TlCoCl3 (P63/mmc): calculated and measured properties

Lattice constant a
- calculated, DFT-PBEsol: 6.775 Å
- calculated, DFT-r2SCAN: 6.918 Å
- lab: 6.907 Å (X-ray powder photographs)

Lattice constant c
- calculated, DFT-r2SCAN: 5.917 Å
- calculated, DFT-PBEsol: 5.692 Å
- lab: 5.981 Å (X-ray powder photographs)